Computed values

At the DFT-PBE level, ordered Sc0.8Ga0.2N (R-3m, #166) shows a formation enthalpy of -1.5 eV atom⁻¹.
At the DFT-PBE level, Tl2CuInCl6 (P-3m1, #164) shows a formation enthalpy of -0.9 eV atom⁻¹.
At the r²SCAN+D3(BJ) level, ordered CuCl0.75Br0.25 (P3m1, #156) (remark: doubtful: it includes the strain energy of another functional's geometry) shows a formation enthalpy of -0.5 eV atom⁻¹.
According to TPSS, ordered Sr0.5Ca0.5PbO3 (P4/mmm, #123) (remark: doubtful: it includes the strain energy of another functional's geometry) has a formation enthalpy of -1.6 eV atom⁻¹.
At the DFT-r2SCAN level, Zn5S4Se (I-4m2) shows a formation enthalpy of -0.9 eV atom⁻¹.
According to SevenNet-0+D3(BJ) (machine-learned potential), MgZn2O3 (P3m1, #156) (P3m1 ordered phase, 33% dissimilar pairs) has a formation enthalpy of -1.9 eV atom⁻¹.
According to PET-OMat-S (machine-learned potential), TiNb7N8 (P2/m) has a formation enthalpy of -1.0 eV atom⁻¹.
According to PET-MAD-S 1.6 (machine-learned potential), BaSb2 (P6/mmm, #191) has a formation enthalpy of -0.8 eV atom⁻¹.
According to DFT (LDA), ordered Cd0.25Zn0.75Te (P-4m2, #115) (remark: doubtful: it includes the strain energy of another functional's geometry) has a formation enthalpy of -0.4 eV atom⁻¹.
At the MACE-MPA-0 (machine-learned potential) level, PtCu (I41/amd, #141) shows a formation enthalpy of -0.1 eV atom⁻¹.
At the DFT-PBEsol level, Cu2NiAl (Fm-3m, #225) shows a formation enthalpy of -0.2 eV atom⁻¹.
At the DFT-PBEsol level, ordered Ga0.5Al1.5O3 (R-3, #148) (R-3 ordered phase, 50% dissimilar pairs) shows a formation enthalpy of -2.8 eV atom⁻¹.
According to PET-OMat-S (machine-learned potential), CdHgZnSe3 (C2221, #20) has a formation enthalpy of -0.5 eV atom⁻¹.
According to PET-OMAD-S (machine-learned potential), Cd6S3Se2Te (Cm) has a formation enthalpy of -0.6 eV atom⁻¹.
According to SevenNet-l3i5 (machine-learned potential), ordered InGa0.5Al0.5O3 (R3, #146) has a formation enthalpy of -1.9 eV atom⁻¹.
According to MACE-MPA-0 (machine-learned potential), Li4CoAuIn2 (R3m) has a formation enthalpy of -0.2 eV atom⁻¹.
According to SCAN, Ru2Pd3Si10 (I4/mmm, #139) (remark: doubtful: it includes the strain energy of another functional's geometry) has a formation enthalpy of -0.3 eV atom⁻¹.
At the DFT (LDA) level, GeHf2N4 (Pm) (remark: doubtful: it includes the strain energy of another functional's geometry) shows a formation enthalpy of -1.2 eV atom⁻¹.
At the MACE-MPA-0 (machine-learned potential) level, CuGaO2 (P4mm, #99) (remark: doubtful: it includes the strain energy of another functional's geometry) shows a formation enthalpy of -0.9 eV atom⁻¹.
At the DFT-PBE level, L12 Pt3Ga (Pm-3m) (remark: doubtful: it includes the strain energy of another functional's geometry) shows a formation enthalpy of -0.4 eV atom⁻¹. Experimentally, it has a formation enthalpy of -165 kJ/mol (powder, direct synthesis calorimetry at 1373 K).
At the DFT-r2SCAN level, Mn2OSe (R-3m, #166) (remark: doubtful: it includes the strain energy of another functional's geometry) shows a formation enthalpy of -1.2 eV atom⁻¹.
According to MACE-MPA-0 (machine-learned potential), CoGe (F-43m) has a formation enthalpy of 0.5 eV atom⁻¹.
According to LAK, ordered Cs0.5Rb0.5AlCl3 (F-43m, #216) (remark: doubtful: it includes the strain energy of another functional's geometry) has a formation enthalpy of -1.8 eV atom⁻¹.
According to DFT-PBEsol, GaAlS3 (R-3, #148) has a formation enthalpy of -0.8 eV atom⁻¹.
According to LAK, ZnSn2O5 (Cmcm, #63) (remark: doubtful: it includes the strain energy of another functional's geometry) has a formation enthalpy of -1.9 eV atom⁻¹.
According to PET-OMAD-S (machine-learned potential), Li5PS4Cl2 (Amm2, #38) has a formation enthalpy of -1.3 eV atom⁻¹.
At the DFT-PBEsol level, HAlSe2 (Pnma, #62) shows a formation enthalpy of -0.5 eV atom⁻¹.
According to PBE+U, La3Cr5SiO14 (P3, #143) has a formation enthalpy of -2.9 eV atom⁻¹.
At the PW91 level, ordered In0.5Ga0.5P (P3m1, #156) shows a formation enthalpy of -0.3 eV atom⁻¹.
According to MACE-MPA-0 (machine-learned potential), SnSi2Ge3 (Imm2) has a formation enthalpy of 0.1 eV atom⁻¹.
At the DFT-PBE level, ordered AgAl0.25Ga0.75O2 (P-3m1, #164) shows a formation enthalpy of -1.4 eV atom⁻¹.
According to DFT (LDA), ordered InP0.6As0.2Sb0.2 (R3m, #160) (remark: doubtful: it includes the strain energy of another functional's geometry) has a formation enthalpy of -0.1 eV atom⁻¹.